DFT results

Crystal & Symmetry & System & Theory & Remark & Result & experimental value \\
\hline
NiAs-type TiSe & P6$_{3}$/mmc, No. 194 & - & r2SCAN+D3(BJ) & - & density of states within about 0.4 eV of the Fermi energy 0.672 states/eV per atom & - \\
YScN$_{2}$ & R-3m, No. 166 & - & r2SCAN & - & atomic volume 13.0 Å3/atom & - \\
ZrPdIn$_{2}$ & P4/mmm, No. 123 & neutral antisite zirconium on the palladium sublattice, 32-atom cell & r2SCAN+SOC & - & density of states within about 0.4 eV of the Fermi energy 0.458 states/eV per atom & - \\
BaSrMg$_{2}$Bi$_{4}$ & I4mm, No. 107 & - & HSE06 & doubtful: the k-points may have missed a band edge, or a crossing of bands & calculated largest spacing between adjacent energy levels near the Fermi level 0.222 eV; calculated energy separation between the highest filled and lowest empty states 0.222 eV & - \\
Ni$_{3}$Ge & I4/mmm, No. 139 & - & SCAN+rVV10 & doubtful: it includes the strain energy of another functional's geometry & E$_{form}$ -0.27 eV atom⁻¹ & Ni3Ge (Pm-3m): formation enthalpy = -117 kJ/mol \\
LuPO$_{4}$ & P4/nbm, No. 125 & - & WC & - & E$_{form}$ -2.92 eV atom⁻¹ & LuPO4 (I41/amd): formation enthalpy = -1956 kJ/mol (powder, 298.15 K, oxide-melt solution calorimetry) \\
V$_{3}$Ru$_{5}$ & Pbam, No. 55 & (100) facet, 13.0 Å film & LDA & - & density of states within about 0.2 eV of the Fermi energy 0.732 states/eV per atom & - \\
NbMo$_{3}$As$_{6}$ & Cm, No. 8 & neutral vacancy on the arsenic sublattice (site 4 of 6), 30-atom cell & HISS & - & density of states within about 0.4 eV of the Fermi energy 0.320 states/eV per atom & - \\
In2Al3P2As3 & C2 & - & r2SCAN & - & calculated largest spacing between adjacent energy levels near the Fermi level 1.817 eV; calculated energy separation between the highest filled and lowest empty states 1.817 eV & - \\
Sr3ScTi2O9 & P-3m1 & Zr substituting for Sr (site 2 of 2), 1 in 6 & r2SCAN & - & substitution energy E$_{sub}$ -2.30 eV & - \\
Co$_{2}$AgCu & I4/mmm, No. 139 & - & HSE06 & doubtful: the cells may be in different spin or electronic states, so their differences needn't come from the stated change & magnetization M 1.01 μB per atom & - \\
PdNi$_{7}$ & P4/mmm, No. 123 & copper-for-nickel substitution (site 2 of 4), 7.14% Cu & PBEsol & - & density of states within about 0.4 eV of the Fermi energy 1.502 states/eV per atom; spin polarization around the Fermi energy -59.14 %; total magnetic moment per cell 8.213 μ_B; highest spin magnetic moment among all atomic sites 0.691 μ_B & - \\